formula & symmetry & system & theory & remark & result & lab value \\
\hline
BaBiHMg & P3m1 & $\mathrm{V_{H}}^{×}$ defect, 32-atom supercell & GW (G₀W₀@HSE06) & - & theoretical largest spacing between adjacent energy levels near the Fermi level 0.959 eV; theoretical occupied-unoccupied gap 0.762 eV & - \\
Cl$_3$FrTl & R$\bar{3}$ & $\mathrm{In_{Tl}}$ defect (site 1 of 2), site fraction 1/6 & DFT (r2SCAN) & - & theoretical largest spacing between adjacent energy levels near the Fermi level 1.562 eV; theoretical occupied-unoccupied gap 1.562 eV & - \\
Ge$_4$SSe$_7$Sn$_4$ & Pm & $\mathrm{Te_{Se}}$ defect (site 5 of 5), site fraction 1/14 & hybrid DFT (HSE06) & - & theoretical largest spacing between adjacent energy levels near the Fermi level 1.090 eV; theoretical occupied-unoccupied gap 1.090 eV & - \\
PPb$_6$SnTe$_6$ & P1 & distant pair & hybrid DFT (HSE06) & - & theoretical largest spacing between adjacent energy levels near the Fermi level 0.787 eV; theoretical occupied-unoccupied gap 0.000 eV & - \\
glaserite-type K$_3$O$_8$ScV$_2$ & - & $\mathrm{Ba_{K}}$ defect (12-fold site), Ba doping level: 16.7% & DFT (PBEsol) & doubtful: the moment doesn't fit the electron count, so bands are partly filled on this k-mesh & theoretical largest spacing between adjacent energy levels near the Fermi level 3.144 eV; theoretical occupied-unoccupied gap 0.000 eV & - \\
tetragonal LaO$_4$V & - & - & DD-r²SCANH & - & theoretical largest spacing between adjacent energy levels near the Fermi level 5.791 eV; theoretical occupied-unoccupied gap 5.791 eV & LaO4V (monoclinic monazite, P21/c): band gap 3.4 eV (powder, 300 K, diffuse reflectance) \\
Au$_2$K$_3$NaSb$_2$ & Pm & - & hybrid DFT (HSE06) & - & theoretical largest spacing between adjacent energy levels near the Fermi level 1.202 eV; theoretical occupied-unoccupied gap 1.202 eV & - \\
S$_5$Se$_5$Sn$_3$Zr$_2$ & P3m1 & $\mathrm{V_{Zr}}^{×}$ defect (next to 6 S), 45-atom supercell & r²SCAN0 & - & theoretical largest spacing between adjacent energy levels near the Fermi level 1.454 eV; theoretical occupied-unoccupied gap 1.454 eV & - \\
CaGe$_2$O$_5$ & P$\bar{1}$ & $\mathrm{As_{Ge}}$ defect (site 3 of 3), site fraction 1/8 & DD-RSH-CAM & doubtful & theoretical largest spacing between adjacent energy levels near the Fermi level 2.836 eV & - \\
scheelite-type BaMoO4 & I41/a & Er substituting for Mo, 1 in 4 & hybrid DFT (HSE06) & doubtful & theoretical largest spacing between adjacent energy levels near the Fermi level 2.191 eV & BaMoO4 (I41/a): optical gap 4.43 eV (at an unstated temperature, by optical absorption, on a single crystal) \\
Cd$_2$HgS$_2$Se & I$\bar{4}$m2 & $\mathrm{As_{S}}$ defect, site fraction 1/10 & r²SCAN0 & doubtful & theoretical largest spacing between adjacent energy levels near the Fermi level 0.883 eV; theoretical occupied-unoccupied gap 0.883 eV; total spin moment per cell 1 μ_B & - \\
Sr2CdTeO6 & C2/m & neutral O vacancy (3-fold site), 30-atom cell & RS-DDH+SOC & - & theoretical largest spacing between adjacent energy levels near the Fermi level 3.077 eV; theoretical occupied-unoccupied gap 3.077 eV & undoped Sr2CdTeO6 (P21/c): band gap 3.8 eV (powder, diffuse reflectance) \\
KNaPdSe2 & Cmc21 & Fe substituting for Pd, 1 in 6 & hybrid DFT (HSE06) & - & theoretical largest spacing between adjacent energy levels near the Fermi level 1.546 eV; theoretical occupied-unoccupied gap 1.546 eV; total spin moment per cell 4 μ_B; maximum site-projected spin moment 3.536 μ_B & - \\
t-O$_2$Zr & - & $\mathrm{Rh_{Zr}}$ defect, site fraction 1/16 & HSEsol & - & theoretical largest spacing between adjacent energy levels near the Fermi level 2.313 eV; theoretical occupied-unoccupied gap 2.313 eV; total spin moment per cell 1 μ_B; maximum site-projected spin moment 0.634 μ_B & undoped O2Zr (tetragonal, P42/nmc): band gap 5.8 eV \\
LiSr2SiO4F & P21/m & - & DFT (PBEsol) & - & theoretical largest spacing between adjacent energy levels near the Fermi level 4.970 eV; theoretical occupied-unoccupied gap 4.970 eV & - \\
Co$_2$O$_7$P$_2$ & C2/m & $\mathrm{Zn_{Co}}$ defect, site fraction 1/6 & HSE03 & - & theoretical largest spacing between adjacent energy levels near the Fermi level 4.448 eV; theoretical occupied-unoccupied gap 4.448 eV; total spin moment per cell 15 μ_B; maximum site-projected spin moment 2.723 μ_B & - \\
BiIn$_2$SbTe$_6$ & Cm & - & HSE06+D3(BJ) & - & theoretical largest spacing between adjacent energy levels near the Fermi level 0.400 eV; theoretical occupied-unoccupied gap 0.400 eV & - \\
Mg3Cd4ZnO8 & Pmm2 & F substituting for O (next to 5 Cd and 1 Zn), 6.25% F & hybrid DFT (HSE06) & - & theoretical largest spacing between adjacent energy levels near the Fermi level 1.533 eV; theoretical occupied-unoccupied gap 0.000 eV & - \\
zinc-blende GaN & F-43m & Au substituting for Ga, 1 in 16 & hybrid DFT (HSE06) & - & theoretical largest spacing between adjacent energy levels near the Fermi level 1.299 eV; theoretical occupied-unoccupied gap 0.000 eV; total spin moment per cell 2 μ_B; maximum site-projected spin moment 0.500 μ_B & undoped GaN (zincblende, F-43m): band gap 3.3 eV (0 K, direct) \\
PdS & P4$_2$/mmc & - & hybrid DFT (HSE06) & - & theoretical largest spacing between adjacent energy levels near the Fermi level 1.068 eV; theoretical occupied-unoccupied gap 1.068 eV & PdS (P42/m): band gap 1.6 eV \\
GePtS$_2$Se & C2/m & $\mathrm{V_{S}}^{×}$ defect (2-fold site), 30-atom supercell & v2-sregTM & - & theoretical largest spacing between adjacent energy levels near the Fermi level 0.392 eV; theoretical occupied-unoccupied gap 0.309 eV & - \\
stannite-type Cu$_2$HgSiTe$_4$ & - & $\mathrm{Sb_{Te}}$ defect, site fraction 1/16 & hybrid DFT (HSE06) & - & theoretical largest spacing between adjacent energy levels near the Fermi level 0.551 eV; theoretical occupied-unoccupied gap 0.000 eV & - \\
As$_2$Ga$_4$PSb & Amm2 & $\mathrm{V_{Sb}}^{×}$ defect, 32-atom supercell & hybrid DFT (HSE06) & - & theoretical largest spacing between adjacent energy levels near the Fermi level 0.578 eV; theoretical occupied-unoccupied gap 0.000 eV & - \\
Bi$_2$CsMg$_4$Sb & P4/mmm & $\mathrm{Cs_{i}}^{×}$ defect, 32-atom supercell & hybrid DFT (HSE06) & - & theoretical largest spacing between adjacent energy levels near the Fermi level 0.638 eV; theoretical occupied-unoccupied gap 0.000 eV & - \\